Task: estimate the r²SCAN+U fit to orders, Monte Carlo result for cubic perovskite AgNiF3 [Pm-3m] (transition: Néel).
Answer: T_N from exchange constants fitted to spin-configuration energies 216 K

Q: What does r²SCAN+U fit to orders, Monte Carlo give for CoFeF6 [C2/m]?
A: The T_N from exchange constants fitted to spin-configuration energies is 448 K.

Q: What does r²SCAN+U fit to orders, Monte Carlo give for dibarium ferrite (Ba2Fe2O5) [Pmma] (transition: Néel)?
A: The T_N from exchange constants fitted to spin-configuration energies is 588 K.

Q: What does r²SCAN+U+rVV10 fit to orders, Monte Carlo give for Tl3Fe2Cl9 [P-3m1] (transition: Néel)?
A: The T_N from exchange constants fitted to spin-configuration energies is 139 K.

Q: What does r²SCAN+U+rVV10 fit to orders, Monte Carlo give for Mg3NiO4 [Pm-3m] (transition: Néel)?
A: The T_N from exchange constants fitted to spin-configuration energies is 354 K.

Experimentally, CsMnCl3 (R-3m) has a Néel temperature of 67 K.
Task: estimate the r²SCAN+U+rVV10 fit to orders, Monte Carlo result for cesium manganese chloride (CsMnCl3) [Pm-3m].
Answer: T_N from exchange constants fitted to spin-configuration energies 84 K

Task: estimate the r²SCAN+U fit to orders, Monte Carlo result for Ni5MnO6 [P-3m1].
Answer: T_N from exchange constants fitted to spin-configuration energies 313 K

Task: estimate the r²SCAN+U fit to orders, Monte Carlo result for LiFe2F7 [C2/c] (transition: Néel).
Answer: T_N from exchange constants fitted to spin-configuration energies 258 K

Q: What does r²SCAN+U fit to orders, Monte Carlo give for CsMnCl4 [P21/c]?
A: The T_N from exchange constants fitted to spin-configuration energies is 143 K.

Q: What does r²SCAN+U fit to orders, Monte Carlo give for CrOF [Pnma]?
A: The T_N from exchange constants fitted to spin-configuration energies is 35 K.

Q: What does r²SCAN+U fit to orders, Monte Carlo give for FeCrO(PO4) [C2/c] (transition: Néel)?
A: The T_N from exchange constants fitted to spin-configuration energies is 85 K.

Q: What does r²SCAN+U fit to orders, Monte Carlo give for KNiFeF6 [P4mm]?
A: The T_N from exchange constants fitted to spin-configuration energies is 280 K.

As measured, BaCoO2 (P3121) has a Néel temperature of 335 K (by magnetic susceptibility, on a powder).
Q: What does r²SCAN+U fit to orders, Monte Carlo give for BaCoO2 [P3121]?
A: The T_N from exchange constants fitted to spin-configuration energies is 177 K.

Measurements on CoO (Fm-3m) find a Néel temperature of 290 K (approximate).
Task: estimate the r²SCAN fit to orders, Monte Carlo result for zinc-blende cobalt(II) oxide (transition: Néel).
Answer: T_N from exchange constants fitted to spin-configuration energies 91 K

Task: estimate the r²SCAN+U fit to orders, Monte Carlo result for Li3NiOF3 [P4/mmm].
Answer: T_N from exchange constants fitted to spin-configuration energies 141 K

Measurements on FeOF (rutile, P42/mnm) find a Néel temperature of 315 K (approximate, Mössbauer).
Q: What does r²SCAN+U fit to orders, Monte Carlo give for iron oxyfluoride (FeOF) [Pca21] (transition: Néel)?
A: The T_N from exchange constants fitted to spin-configuration energies is 445 K.

Q: What does r²SCAN+U fit to orders, Monte Carlo give for Tl2NiCoCl6 [P4/mmm] (transition: Néel)?
A: The T_N from exchange constants fitted to spin-configuration energies is 261 K.

In the lab, FeF3 (R-3c) shows a Néel temperature of 362 K (single crystal, approximate; canted antiferromagnet).
Q: What does r²SCAN+U fit to orders, Monte Carlo give for α-iron(III) fluoride (transition: Néel)?
A: The T_N from exchange constants fitted to spin-configuration energies is 377 K.

Q: What does r²SCAN fit to orders, Monte Carlo give for Ba3SrTi2Re2O12 [I-42d] (transition: Néel)?
A: The T_N from exchange constants fitted to spin-configuration energies is 228 K.

Measurements on FeCO3 (siderite, R-3c) find a Néel temperature of -238 °C.
Q: What does r²SCAN+U fit to orders, Monte Carlo give for iron carbonate (FeCO3) [C2/c]?
A: The T_N from exchange constants fitted to spin-configuration energies is 17 K.

In experiments on NaFeO2 (β, Pna21), the Néel temperature is 723 K (weak ferromagnetism sets in at same temperature).
Q: What does r²SCAN+U fit to orders, Monte Carlo give for sodium ferrite (NaFeO2) [P41212] (transition: Néel)?
A: The T_N from exchange constants fitted to spin-configuration energies is 713 K.

As measured, KFeSe2 (C2/c) has a Néel temperature of 310 K.
Q: What does r²SCAN fit to orders, Monte Carlo give for KFeSe2 [P21/c] (transition: Néel)?
A: The T_N from exchange constants fitted to spin-configuration energies is 585 K.

Experimentally, RbFeF3 (Pm-3m) has a Néel temperature of 101 K (Mössbauer).
Q: What does r²SCAN+U fit to orders, Monte Carlo give for RbFeF3 [Cmmm]?
A: The T_N from exchange constants fitted to spin-configuration energies is 100 K.

Task: estimate the r²SCAN+U fit to orders, Monte Carlo result for cesium tetrafluoromanganate(II) (Cs2MnF4) [I4/mmm].
Answer: T_N from exchange constants fitted to spin-configuration energies 27 K